First-principles data

formula & space group & case & functional & remark & result & measured \\
\hline
MoNbS$_{4}$ & - & 2D form, -0.75% in-plane uniaxial strain perpendicular to the shortest lattice vector & DFT-PBEsol & - & in-plane strain perpendicular to the loading direction 0.191 % & - \\
AlHfCaSrO$_{6}$ & F$\bar{4}$3m & biaxial ε$_{∥}$ = -4.5%, (001) plane & DFT-PBE & - & N(E) within ~0.2 eV of E$_{F}$ 0.436 states/eV per atom; strain energy 57.91 meV per atom; avg. in-plane stress (+ = tension) -17.82 GPa & - \\
AlYLa$_{2}$O$_{6}$ & Pm & - & MS2 & doubtful: it includes the strain energy of another functional's geometry & formation energy per atom -3.45 eV/atom & - \\
BiTaSc$_{2}$O$_{8}$ & I$\bar{4}$ & - & vdW-DF2 & - & hole eff. mass (directional harmonic avg.) 1.914 mₑ & - \\
InGaPAs & P3m1 & - & HSEsol & - & calculated E$_{gap}$ 0.38 eV & - \\
Al$_{2}$LuLaO$_{6}$ & Imm2 & - & MACE-MPA-0 (machine-learned potential) & - & lowest ω$_{opt}$(Γ) (< 0 if imaginary) -53.31 cm^-1 & - \\
WNbTe4 & P-6m2, hexagonal & [11-20] axis strained uniaxially by -3% & rev-vdW-DF2 & - & atomic volume 25.7 Å³/atom & - \\
LaBaNaTeO$_{6}$ & F$\bar{4}$3m & - & SevenNet-l3i5 (machine-learned potential) & - & atomic volume 14.2 Å³/atom & - \\
WMo3N4 & P3m1 & +1.6% biaxial strain in the (0001) plane & DFT (LDA) & - & calculated E$_{gap}$ 0.00 eV & - \\
SnCuNi$_{2}$ & F$\bar{4}$3m & at p = 4 GPa & DFT-PBE & - & atomic volume 13.2 Å³/atom & SnCuNi2 (Fm-3m) at ambient pressure: volume = 13.05 Å³/atom (diffraction) \\
PbSbAsO$_{6}$ & P312 & biaxial ε$_{∥}$ = -2.4%, (0001) plane & DFT-PBEsol & - & calculated minimum direct band gap 2.733 eV & - \\
HfTiCN & P4/mmm & biaxial ε$_{∥}$ = +1.5%, (001) plane & MACE-MPA-0 (machine-learned potential) & - & strain energy 9.827 meV per atom; avg. in-plane stress (+ = tension) 9.197 GPa & - \\
ordered PbS$_{0.75}$Se$_{0.25}$ & Cmmm & biaxial ε$_{∥}$ = +1.5%, (001) plane & hybrid DFT (HSE06) & doubtful: it includes the strain energy of another functional's geometry & strain energy 8.033 meV per atom & - \\
ordered Ga$_{0.5}$Al$_{0.5}$Sb$_{0.25}$P$_{0.25}$As$_{0.5}$ & Aem2 & - & DFT (LDA) & - & effective mass of electrons 0.14 mₑ & - \\
TiO$_{2}$ (titanium dioxide) & P4$_{2}$/nmc & at p = 8 GPa & PET-MAD-S 1.6 (machine-learned potential) & - & lowest ω$_{opt}$(Γ) (< 0 if imaginary) -96.48 cm^-1 & - \\
Cu$_{2}$SBr$_{2}$ & Pmmm & - & rev-vdW-DF2 & - & N(E) within ~0.2 eV of E$_{F}$ 0.954 states/eV per atom & - \\
ordered Sn$_{0.375}$Si$_{0.625}$ & Cm & - & PET-MAD-S 1.6 (machine-learned potential) & - & formation energy per atom 0.20 eV/atom & - \\
SrZrO$_{3}$ (strontium zirconate) & P4mm & at p = 9 GPa & DFT-PBEsol & - & calculated minimum direct band gap 3.624 eV & - \\
NiCoSi$_{4}$ & P4/mmm & - & DFT-PBE & - & N(E) within ~0.2 eV of E$_{F}$ 0.198 states/eV per atom & - \\
cubic scandium nitride & - & uniaxial strain ∥ [001]: +1.5% & DFT-PBEsol & - & N(E) within ~0.2 eV of E$_{F}$ 0.030 states/eV per atom; strain energy 2.725 meV per atom; σ$_{uniaxial}$ (tensile > 0) 5.264 GPa & - \\
PdNi & R$\bar{3}$m & at p = 3 GPa & EAM (force field) & - & atomic volume 13.0 Å³/atom & - \\
TiLi$_{8}$O$_{6}$ & P6$_{3}$cm & - & DFT (r2SCAN) & - & elastic tensor component C$_{33}$ 136.5 GPa; elastic tensor component C$_{44}$ 63.50 GPa; ν (Hill average) 0.227; speed of sound (longitudinal, polycrystalline) 7.995 km/s; aggregate shear-wave velocity V$_{S}$ 4.752 km/s; elastic Debye temperature θ$_{D}$ 741.3 K & - \\
GeBi$_{2}$Sb$_{2}$Te$_{7}$ & P3m1 & - & HSE06@PBE & doubtful: the step to a band edge, which was taken from another method's bands, may not hold here & calculated E$_{gap}$ 0.47 eV & - \\
PdFe$_{2}$Ti & P4mm & - & EAM (force field) & doubtful: it relaxed to a cell whose proportions differ from the given one's by over 8% & lowest ω$_{opt}$(Γ) (< 0 if imaginary) 146.1 cm^-1 & - \\